Formula; Space group; System; Method; Result; measured
rocksalt SnP; Fm-3m; [001] axis strained uniaxially by +1.5%; GGA-PBE; average volume per atom 22.0 Å^3/atom; -
Si₆O; P-31c; -; GGA-PBEsol; E_form 0.07 eV per atom; -
ordered Sn₀.₅Ge₀.₂₅Si₀.₂₅; Pmm2; biaxial ε∥ = +0.75%, (100) plane; GGA-PBEsol; "N(E) within ~0.2 eV of EF 0.075 states/eV per atom; strain-induced change in total energy 1.040 meV per atom; average in-plane normal stress (+ tensile, − compressive) 0.857 GPa"; -
trirutile-type Li₂TiF₆; -; [100] axis strained uniaxially by -1.5%; r2SCAN meta-GGA; average volume per atom 10.5 Å^3/atom; unstrained Li2TiF6 (P42/mnm): volume 10.64 Å³/atom (diffraction)